DFT results

At the r²SCAN level, ReAl₁₂ (310) (Im3̄) shows a workfunction of 4.28 eV.
At the r2SCAN+rVV10 level, the (001) surface of ThZr3Bi (I4/mmm) shows a workfunction of 2.60 eV.
At the GGA-PBE level, the (111) surface of Sc (Fm-3m) shows a workfunction of 3.58 eV. Experiment gives Sc (P63/mmc) a work function of 3.5 eV.
According to r2SCAN+rVV10, the (10-10) surface of Ra3ScPo2S3 (P63/mcm) has a workfunction of 1.82 eV.
According to r²SCAN, LaCuSi (101̄2) (P6₃/mmc) has a workfunction of 3.34 eV.
According to GGA-PBE, the (0001) surface of Cs2Ba5Au10Sn2 (R-3m) has a workfunction of 1.64 eV.
At the r²SCAN level, the (100) surface of Ba2CuSi (Cmcm) shows a workfunction of 2.59 eV.
At the r2SCAN+rVV10 level, HfCu₂As₂ (011̄2) (P3̄m1) shows a workfunction of 4.47 eV.
At the r²SCAN level, AcRh₂B₂ (010) (Fddd) shows a workfunction of 3.57 eV.
According to r²SCAN, the (110) surface of BaPtP (P213) has a workfunction of 1.85 eV.
At the r2SCAN+rVV10 level, ThSi₂ (101̄1) (P6/mmm) shows a workfunction of 3.86 eV.
According to GGA-PBE, RhPb₂ (100) (I4/mcm) has a workfunction of 3.77 eV.